## orthorhombic K$_{3}$AuGe$_{4}$(100) surface in Pmmn, 16.4-Å-thick slab
HSE06@PBE results
calculated electronic band gap: 0.61 eV

## MgZn3O4 in R3m, (11-20) surface, 4.8 Å film
DFT (PBE) results
calculated electronic band gap: 1.81 eV
experiment: MgZn3O4 (alloy, P63mc): band gap 3.83 eV (film, optical absorption)

## orthorhombic Pt$_{3}$ZnO$_{6}$ in Cmmm
hybrid DFT (HSE06) results
calculated electronic band gap: 1.22 eV

## monoclinic HgZn$_{3}$S$_{4}$(010) surface in Cm, 3.9-Å-thick slab
DFT (PBEsol) results
calculated electronic band gap: 2.55 eV

## rhombohedral Hg$_{2}$SeTe(11-20) surface in R3m, 6.9-Å-thick slab
HSE03 results
calculated electronic band gap: 1.17 eV

## orthorhombic ZrO$_{2}$(100) surface in Pca2$_{1}$, 10.6-Å-thick slab
HSE06@PBE results
remark: doubtful: the cells may differ in a second way, such as a distortion that only some of them made, so their differences needn't come from the stated change
calculated electronic band gap: 5.64 eV
experiment: ZrO2 (phase not stated): band gap 5.8 eV (gate oxide)

## chalcopyrite LiInTe2 in I-42d
DFT-LDA results
calculated electronic band gap: 1.26 eV
experiment: band gap 1.5 eV (tetragonal, direct)

## tetragonal Hf$_{4}$Sn$_{2}$SiGeO$_{16}$ in P-4m2
HSE06@PBE results
calculated electronic band gap: 4.98 eV